Computed values

[r²SCAN0] wurtzite-stannite MgCu2SiS4: theoretical widest DOS gap near the Fermi level E_F = 4.080 eV, theoretical occupied-unoccupied gap = 4.080 eV [lab value: optical gap 3.2 eV (at an unstated temperature, by diffuse reflectance)]
[HSE06+D3] tetragonal strontium hydride iodide (SrHI) [P4/nmm, No. 129], sheet, layer count 2: thickness between the outermost atoms = 14.80 angstrom, average spacing between neighboring layers = 9.013 angstrom
[GGA-PBEsol] tetragonal intermetallic LaCu2Zn4 [I4/mmm, No. 139]: compression modulus = 96 GPa
[r²SCAN] Hf2TiNi2 [Immm]: average DOS within approximately ±0.2 eV of the Fermi level = 0.984 states/eV per atom